DFT results

When MgCu2S2 (space group No. 164) is calculated with r2SCAN, the V/N is 15.4 Å^3/atom. We ran r2SCAN+U on Fe2AgOF5 (space group No. 51) and found that its magnetization M is 0.00 μ_B/atom. We ran r2SCAN+rVV10 on CuAgS4 (space group No. 10) and found that its magnetization M is 0.00 μ_B/atom. When V5Li2F12 (space group No. 148) is calculated with r2SCAN+rVV10, the formation energy per atom is -3.06 eV/atom. When NbFeLi3O5 (space group No. 8) is calculated with r2SCAN+U, the magnetization M is 0.00 μ_B/atom. When Ta6Si2B (space group No. 38) is calculated with PBE, the formation energy per atom is -0.46 eV/atom. We ran r2SCAN on ReMgO3 (space group No. 148) and found that its highest magnetic moment on any atom is 1.00 Bohr magnetons, its saturation magnetization is 0.00 T and its FM stabilisation energy against the most favourable competing order is -53 meV per magnetic atom. When MgSn2P2 (space group R-3m) is calculated with rev-vdW-DF2, the V/N is 22.5 Å^3/atom. We ran r2SCAN+U on CrC2O4 (space group C2/m) and found that its magnetization M is 0.00 μ_B/atom. We ran r2SCAN+D4 on HfMoO7Te (space group No. 2) and found that its V/N is 16.2 Å^3/atom. When ScRbI3 (space group No. 194) is calculated with a test of r2SCAN+rVV10's magnetic order (no splitting calculated), the mean AM spin splitting at the HSE06 level is 0.000 eV. When SrAc2O4 (space group R-3m) is calculated with r2SCAN, the formation energy per atom is -3.37 eV/atom. When FeMgLiF6 (space group No. 149) is calculated with r2SCAN+U, the V/N is 11.1 Å^3/atom. We ran r2SCAN on KReCl4 (space group P4/mmm) and found that its formation energy per atom is -1.34 eV/atom. We ran HSE06 on NbLu2LiO6 (space group No. 31) and found that its computed smallest valence-to-conduction band separation at the same k-point is 5.24 eV and its mass density is 7.08 g/cm³. When ordered Bi2Se1.5S1.5 (space group No. 11) (gap: HSE06, wavelength: 589, thickness: 500) is calculated with r2SCAN+rVV10, the computed Kane energy parameter of the lowest vertical band-to-band transition is 0.16 eV. When NaBiB2O6 (space group No. 148) is calculated with r2SCAN, the mass density is 5.08 g/cm³, the decomposition energy ΔE_d (compound minus competing phases) is 28 meV atom⁻¹ and the atomisation energy per atom is 5.23 eV/atom. When FeMn3U2Ge4 (space group No. 12) is calculated with r2SCAN, the V/N is 18.1 Å^3/atom. When Nb3Zr2Si4 (space group No. 14) is calculated with r2SCAN, the magnetization M is 0.00 μ_B/atom. When SnHgCs2Po4 (space group No. 121) (start: r²SCAN) is calculated with G0W0 from r2SCAN, the smallest direct quasiparticle gap from G0W0 on top of r2SCAN is 1.59 eV and the difference between the direct and fundamental band gaps (G0W0 from r2SCAN) is 0.45 eV. Experimentally, PbRb2O3 (Pnma) has a density of 5.69 g/cm³ (directly measured, not X-ray density). When PbRb2O3 (space group No. 36) is calculated with r2SCAN, the mass density is 5.78 g/cm³, the decomposition energy ΔE_d (compound minus competing phases) is -57 meV atom⁻¹ and the atomisation energy per atom is 3.49 eV/atom. When Be2ScAlSi2O8(OH)2 (space group Pc) (no spin) is calculated with r2SCAN+rVV10, the formation energy per atom is -2.89 eV/atom. We ran PBE on AlBC (space group No. 11) and found that its formation energy per atom is 0.18 eV/atom. As measured, MoO3 (Pnma) has a volume of 12.69 Å³/atom (diffraction). When molybdenum trioxide (MoO3) (space group No. 8) is calculated with r2SCAN+rVV10, the V/N is 13.9 Å^3/atom.